First-principles data

tetragonal BaSrPtGaO₂ in P4/nmm by r²SCAN => mean atomic volume 19 A^3/atom
monoclinic LaTaO₄ by r2SCANh => mean atomic volume 14 A^3/atom [measured: volume = 13.59 Å³/atom (diffraction)]
Na3YIn2S6 in C2/m by r²SCAN => crystallographic density Dx 3.72 g/cm³, formation energy with respect to competing phases 22 meV/atom, E_coh per atom 3.92 eV per atom
TeF6 in R-3 by r2SCAN+rVV10 => separation between the STH level and the top of the valence band 3.34 eV, self-trapping energy EST of a hole 1.06 eV
orthorhombic silver magnesium aluminum telluride AgMgAlTe₃ in C222₁ by r2SCAN+rVV10 => magnetic moment per atom 0.0 μB per atom
monoclinic InMo₃SeS₂ in Pm by r2SCAN+rVV10 => E_form -0.6 eV per atom
FeSi15H14 in P1, Mn on Fe's site by the study of a defect (r2SCAN, against HSE06's band edges) => mid-gap defect formation energy in the most favourable chemical-potential limit 0.04 eV
orthorhombic thallium indium oxide Tl₃InO₆ in Ibca by HSE => calculated electronic band gap 0.6 eV
monoclinic bismuth indium fluoride BiInF₈ in C2/m by HSE06+D3 => calculated lowest direct bandgap 5.11 eV, calculated band gap with SOC 5.15 eV, crystallographic density Dx 4.33 g/cm³, formation energy with respect to competing phases 14 meV/atom
Ba3HSi5B7O24 in P1 by HSE => calculated electronic band gap 6.2 eV
Fe2P-type Pt₂Ge by r²SCAN => mean atomic volume 15 A^3/atom
triclinic Gd₈Lu₄Al₁₇Si₃O₄₅N₃ in P1 by HSE => calculated electronic band gap 4.2 eV
rhombohedral RbAc₆P₅Te₂ in R-3m by HSE => mean atomic volume 34 A^3/atom
monoclinic rubidium gadolinium scandium oxide Rb₂GdScO₄ in P2/m by an estimate of Ce³⁺'s light (PBEsol ΔSCF and a learned potential's force constants, scaled to measurement) => estimated Ce³⁺ 5d→4f emission energy 1.85 eV
TiMoAl2Si2 in F222, compare: mixture by PBEsol against the same mixture relaxed again => E(compound) − E(competing-phase mixture) in PBEsol 101 meV/atom
BiInO3 in Pnma by HSE => calculated electronic band gap 3.2 eV
monoclinic ZnBeAlPN₄ in Pc by r²SCAN => calculated lowest direct bandgap 5.10 eV
cubic intermetallic Au₃GaAl₈ in Pm-3m by revTPSS => E_form -0.2 eV per atom
cubic intermetallic NiCd₄ in Im-3m by revTPSS => mean atomic volume 21 A^3/atom
triclinic GeSiS₃ in P-1 by r2SCAN+rVV10 => E_form -0.5 eV per atom
monoclinic barium gold carbide BaAuC₈ in C2/m by r2SCAN+rVV10 => rigidity modulus 74 GPa, elastic modulus (E) 184 GPa
orthorhombic Ba₃SrAg₈Si₄S₁₆ in F222 by r2SCAN+rVV10 => magnetic moment per atom 0.0 μB per atom
Ta3C2 in R-3 by r²SCAN => magnetic moment per atom 0.0 μB per atom
W2Te2SeS in P21 by r2SCAN+rVV10 => mean atomic volume 23 A^3/atom